formula & symmetry & system & method & volume [Å³ per atom] & measured \\
\hline
BaMg2SeS2 & Immm, #71 & +1.5% strain applied along the [001] axis & PET-OMat-S+D3(BJ) (machine-learned potential) & 23.8 & - \\
LaCd2 & Fd-3m, #227 & - & OFR2 & 25.1 & - \\
alpha-AuO2F6 & - & - & r2SCAN+D3(BJ)-ATM & 13.1 & volume = 13.27 Å³/atom (diffraction) \\
GaSb & - & (001) biaxial strain, ε = -2% & optB86b-vdW & 28.6 & - \\
CsICl2 & R-3m, #166 & - & r2SCAN+D4 & 35.4 & volume = 35.27 Å³/atom (diffraction) \\
ordered GaSe0.5S0.5 & R3m, #160 & +1% strain applied along the [1-100] axis & r2SCAN+D3(BJ) & 23.1 & - \\
In2Al5P3As4 & R3m, #160 & -3% strain applied along the [0001] axis & MACE-MPA-0+D3(BJ) (machine-learned potential) & 22.8 & - \\
Mg4TeO7 & R3, #146 & - & DFT-r2SCAN & 12.2 & - \\
Pd3CuGa2 & P4/mmm, #123 & - & HSE12s & 14.1 & - \\
BaLuO6I & P312 & - & PBEsol+D3(BJ) & 16.3 & - \\
ordered Ge0.4Sn0.6 & R3m, #160 & - & optPBE-vdW & 31.7 & - \\
CsLiZnSe2 & I-4m2, #119 & - & DFT-PBEsol & 24.9 & - \\
ZrTiMo2S8 & Cm & - & HSE06+D3(BJ) & 17.8 & - \\
Ba2AuCu & Amm2 & - & DFT-r2SCAN & 33.2 & - \\
WSnO4 & Pnna & +1.5% biaxial strain in the (100) plane & DFT-r2SCAN & 14.1 & unstrained WSnO4 (Pnna): volume = 13.65 Å³/atom (diffraction) \\
GaWO4F & P4/nmm, #129 & - & DFT-HSE06 & 13.3 & - \\
TiRuIr6 & P4/mmm, #123 & - & vdW-DF & 15.0 & - \\
Y3Sc2Ga2N7 & R-3m, #166 & - & DFT-r2SCAN & 12.2 & - \\
MoAlN2 & P3m1 & - & OFR2 & 11.1 & - \\
KP3 & I4/mcm, #140 & - & TM & 28.8 & - \\
PtRh2 & P-3m1, #164 & - & DFT-HSE06 & 14.1 & - \\
VB & Pnma, #62 & - & DFT-PBEsol & 8.9 & VB (Cmcm): volume = 9.16 Å³/atom (295 K, diffraction) \\
LiNO2 & Imm2, #44 & - & GAM & 10.8 & - \\
orthorhombic NiGe & Pnma, #62 & - & WC & 13.2 & volume = 13.40 Å³/atom (diffraction) \\